First-principles data

SnSi13 (space group R3m, no. 160)
functional: PET-OMat-S (machine-learned potential)
bulk modulus: 81 GPa

kesterite Ag2ZnSiS4
functional: MS0
theoretical smallest direct gap: 2.305 eV
experimental value: Ag2ZnSiS4 (Pc): optical gap = 3.28 eV (at an unstated temperature, by diffuse reflectance spectroscopy)

CsLi2As (space group R-3m, no. 166)
functional: LDA (VWN)
hole mass (harmonic mean over directions): 0.329 m_e

Ti2Cr (space group Cmcm, no. 63)
functional: PET-OMAD-S (machine-learned potential)
remark: without LO-TO splitting
highest zone-center phonon frequency: 270 cm-1

BaSrAl2Ga2O8 (space group P-3, no. 147), (0001) plane strained biaxially by +0.5%
functional: DD-RSH-CAM
theoretical smallest direct gap: 7.450 eV

In3Ga5Se5S3 (space group P3m1, no. 156)
functional: rVV10
lowest optical phonon at the zone centre (negative if imaginary): 13.18 cm⁻¹

Hf2SnPtSe8 (space group P3m1), on the lattice of Hf2SnPtS8
functional: EV93
density of states within about 0.4 eV of the Fermi level: 0.127 states/eV per atom

PF5 (space group P63/mmc, no. 194)
functional: HSE06+D3
density: 2.542 g/cm³
mean distance to the nearest neighbour: 1.552 Å
shortest distance from F to its first shell of neighbours: 1.534 Å
longest distance from F to its first shell of neighbours: 1.588 Å

ZnTa3B8 (space group P6/mmm, no. 191)
functional: DFT-PBEsol
formation energy: -0.5 eV/atom

NaAgGa2S4 (space group I-4)
functional: vdW-DF3-opt2
remark: doubtful
hole mass (harmonic mean over directions): 1.705 m_e

Zr6Ti4ZnAg (space group I4/mmm, no. 139)
functional: r2SCAN+rVV10
density of states within about 0.4 eV of the Fermi level: 1.090 states/eV per atom

Ca2RhCuGa (space group Imm2, no. 44), at a pressure of 1.5 GPa
functional: DFT-r2SCAN
volume: 20 Å³/atom

BaAg4La (space group F-43m)
functional: LAK
density of states within about 0.2 eV of the Fermi level: 0.906 states/eV per atom

Ga4Al3N7 (space group R3m, no. 160)
functional: DFT-PBEsol
static dielectric constant: 10

Al5AsSb4 (space group Imm2, no. 44)
functional: vdW-DF
remark: doubtful: it includes the strain energy of another functional's geometry
formation energy: -0.3 eV/atom

LiTlZrF6 (space group P312, no. 149)
functional: DFT-r2SCAN
volume: 17 Å³/atom

TaCrMn (space group Imma)
functional: DFT-r2SCAN
theoretical band gap: 0.0 eV

TlGaSSe (space group C2/m), -3% uniaxial strain along [100]
functional: r2SCAN+rVV10
longest distance from Se to its first shell of neighbours: 2.923 Å
mean transverse strain: 2.545 %

PtNiB2 (space group Pmn21, no. 31)
functional: DFT-PBEsol
remark: without LO-TO splitting
highest zone-center phonon frequency: 729 cm-1

NbGa (space group Cmcm, no. 63)
functional: DFT-HSE06
mean Fermi velocity: 4.736 10⁵ m/s

ScZrAl (space group I4mm)
functional: DFT-HSE06
formation energy: -0.3 eV/atom

Hg4ZnSe2Te3 (space group R3m, no. 160)
functional: LC-ωPBE+SOC
theoretical smallest direct gap: 3.748 eV

Ir2PbGe (space group P-6m2, no. 187)
functional: DFT-PBEsol
volume: 18 Å³/atom

SrCaZnN2 (space group I4mm, no. 107)
functional: DFT-PBEsol
shear modulus (Hill average): 40.78 GPa
Young's modulus (Hill average): 104.3 GPa
elastic constant C11: 137.3 GPa
elastic constant C12: 34.64 GPa
elastic constant C13: 43.72 GPa